MACE-MPA-0+D3(BJ) (machine-learned potential) predicts that Mg3Sn2ZnO6 (#99) has a formation energy per atom of -1.91 eV atom⁻¹.
rigid-ion Morse (force field) predicts that cassiterite (tin dioxide) has a volume per atom of 12.0 Å³/atom. Experiment gives SnO2 (P42/mnm) a volume of 11.92 Å³/atom (diffraction).
r²SCAN predicts that UPdSb (#194) has a magnetic moment per atom of 0.99 μB per atom.
GGA-PBEsol predicts that Ru3Al2Co7 (#156) has a magnetic moment per atom of 0.65 μB per atom.
PET-OMAD-S (machine-learned potential) gives HfAl12 (#225) a formation energy per atom of 0.68 eV atom⁻¹.
LDA gives Na3CrH6 (#12) (-1.5% biaxial strain in the (001) plane) a maximum local spin moment of 2.864 Bohr magnetons.
MS-B86bl predicts that Ca3SiO (#74) (-2% uniaxial strain along [100]) has a strain-induced change in total energy of 3.431 meV per atom and a σ_uniaxial (tensile > 0) of -2.513 GPa.
PBEsol+SOC gives CrZn12 (Im-3) (remark: not the ground state) a computed bandgap of 0.00 eV.
r²SCAN gives VSn2 (#181) a unit-cell edge length a of 5.262 Å, a c-axis length of 7.402 Å, a density of 8.092 g/cc, an average nearest-neighbor distance of 2.891 Å and a minimum pair distance r_min around Sn sites of 2.891 Å.
LDA gives InAl3N2As2 (#8) an electronic DOS in a window of about ±0.2 eV centered on the Fermi energy of 0.062 states/eV per atom.
HSE gives Hf6CN2 (#162) (-0.5% biaxial strain in the (10-10) plane) a computed bandgap of 0.00 eV.
PET-OMat-S (machine-learned potential) predicts that AgCd2AlSe4 (P1) (P1 order with 54% unlike pairs) has a formation energy per atom of -0.57 eV atom⁻¹.
PET-MAD-S 1.6 (machine-learned potential) gives Ag2AlInS2Te2 (C2) a lowest optical-branch frequency at the BZ center (negative for an imaginary mode) of 10.34 1/cm.
LDA predicts that B5H9 (I4mm) (remark: doubtful: it includes the strain energy of another functional's geometry) has a formation energy per atom of -0.09 eV atom⁻¹.
HSE predicts that Tl2Cu2STe (#38) (remark: doubtful) has a harmonic average of the effective mass of holes over crystal directions of 0.341 m_0.
GGA-PBEsol predicts that TiMnIr6 (#187) has a magnetic moment per atom of 0.08 μB per atom.
r²SCAN predicts that Ga8As3Sb5 (#156) (+2.25% shear strain between [11-20] and [1-100]) has an average nearest-neighbor distance of 2.544 Å, a minimum first-shell distance around Sb of 2.601 Å and a maximum first-shell Sb–neighbour separation r_max of 2.673 Å.
sX-LDA gives K5CuAs2 (R-3m) a computed bandgap of 0.83 eV.
LDA predicts that nickel monosilicide (NiSi) (#59) (+2.25% shear strain between [001] and [010]) has an electronic DOS in a window of about ±0.2 eV centered on the Fermi energy of 0.279 states/eV per atom and a ⟨v_F⟩ of 5.880 10⁵ m/s.
r²SCAN gives LiAl2NbO6 (#146) an electron effective mass of 2.47 m_0.
GGA-PBEsol predicts that Mo2RhNi (Pmmn) has a volume per atom of 13.5 Å³/atom.
GGA-PBEsol gives MgZn5S6 (#21) (on the lattice of MgCd5S6) a harmonic average of the effective mass of holes over crystal directions of 0.352 m_0, a Voigt–Reuss–Hill shear modulus of 25.08 GPa, a VRH Young's modulus of 56.39 GPa, a Poisson's ratio (Voigt–Reuss–Hill average) of 0.124 and a longitudinal sound velocity v_l (polycrystalline) of 4.354 km s⁻¹.
GGA-PBEsol gives LaPdPb (#187) (remark: without LO-TO splitting) an ω_max(Γ) of 150 1/cm.
r2SCAN+D3(BJ) predicts that C5H5FBrN (#11) (at 1.5 GPa) has an electron effective mass of 1.85 m_0.